First-principles data

When InNaO in P4/mmm, no. 123 (biaxially strained by -2.4% in the (001) plane) is calculated with PBE+rVV10L, the calculated band gap is 0.00 eV.
When ordered Cd0.5Zn0.5S in P3m1, no. 156 is calculated with HSE06@PBE, the calculated band gap is 2.27 eV.
We ran GGA-PBE on ScYOsMg in F-43m and found that its calculated band gap is 0.00 eV.
When AlB5N6 in Amm2, no. 38 (under 1.5 GPa pressure) is calculated with GFN1-xTB (tight binding), the calculated band gap is 0.82 eV.
When gallium monosulfide (GaS) in P-6m2, no. 187 (same cell size and shape as GaSe) is calculated with PBE0, the calculated band gap is 2.39 eV. Measurements on unstrained GaS (beta polytype, hexagonal, P63/mmc) find a band gap of 2.53 eV (300 K, photomodulated reflectance).
We ran GLLB-SC on ordered Hf0.75Ti0.25S2 in I-42m, no. 121 and found that its calculated band gap is 1.49 eV.
When AgInAsCl in P3m1, no. 156 (biaxially strained by +1% in the (0001) plane) is calculated with HSE06@PBE, the calculated band gap is 0.99 eV.
We ran PBE0@PBE on aluminum orthotantalate (AlTaO4) in I-4m2, no. 119 and found that its calculated band gap is 4.82 eV.
We ran HSE06@PBE on a sheet of LaOBiS2 (+1.6% biaxial strain in its plane) and found that its calculated band gap is 1.35 eV.
We ran LDA on Ta in Im-3m (+4.5% biaxial strain in the (110) plane) and found that its calculated band gap is 0.00 eV. Experimentally, unstrained Ta (Im-3m) has a band gap of 0 eV (a metal, no gap).
We ran GFN1-xTB (tight binding) on a freestanding sheet of W3S5Se and found that its calculated band gap is 2.15 eV.
We ran rev-vdW-DF2 on NbSnS4 in C2/m, no. 12 and found that its calculated band gap is 0.00 eV.